When Ba<sub>2</sub>SrInO (space group P4/mmm) is calculated with r2SCAN+rVV10, the heat of formation is -1.4 eV/atom.

We ran r2SCAN+U on TiVClF5 (space group P1) and found that its heat of formation is -3.1 eV/atom.

We ran r2SCAN+rVV10 on TiSnS3 (space group R-3) and found that its heat of formation is -1.0 eV/atom.

We ran r2SCAN on IrAsSe (space group P2<sub>1</sub>3) and found that its heat of formation is -0.6 eV/atom.

We ran r2SCAN on Ti<sub>6</sub>Si<sub>2</sub>B (space group P-62m) and found that its heat of formation is -0.7 eV/atom.

Experimentally, MnWO4 (monoclinic, P2/c) has a formation enthalpy of -1305 kJ/mol, or -2.254 eV/atom (298 K). We ran r2SCAN+U on MnWO4 (space group C2) and found that its heat of formation is -2.2 eV/atom.

When cesium beryllium phosphate (CsBePO<sub>4</sub>) (space group P-3m1) is calculated with r2SCAN, the heat of formation is -2.7 eV/atom.

In the lab, ScIr2 (Fd-3m) shows a formation enthalpy of -198.9 kJ/mol, or -0.6872 eV/atom (powder, direct synthesis calorimetry). When cubic Laves phase ScIr<sub>2</sub> is calculated with PBE, the heat of formation is -0.7 eV/atom.

We ran r2SCANh on K<sub>2</sub>Ru(NO)(NO<sub>2</sub>)<sub>2</sub>Cl<sub>3</sub> (space group P2<sub>1</sub>/m) and found that its heat of formation is -0.9 eV/atom.

When Li2MnPt2 (space group P-1) is calculated with r2SCAN, the heat of formation is -0.5 eV/atom.

When vanadium(III) oxyfluoride (VOF) (space group P2<sub>1</sub>/c) is calculated with r2SCAN, the heat of formation is -2.9 eV/atom.

When K2LiVS4 (space group Fddd) is calculated with r2SCAN+rVV10, the heat of formation is -1.4 eV/atom.

We ran PBE on Mg6Co7 (space group R-3m) and found that its heat of formation is 0.0 eV/atom.

We ran r2SCAN on KAlP<sub>2</sub>S<sub>6</sub> (space group P312) and found that its heat of formation is -0.8 eV/atom.

We ran r2SCAN on LaReN<sub>3</sub> (space group R-3c) and found that its heat of formation is -0.9 eV/atom.

When LiNdSe<sub>2</sub> (space group P3m1) is calculated with r2SCAN+rVV10, the heat of formation is -1.9 eV/atom.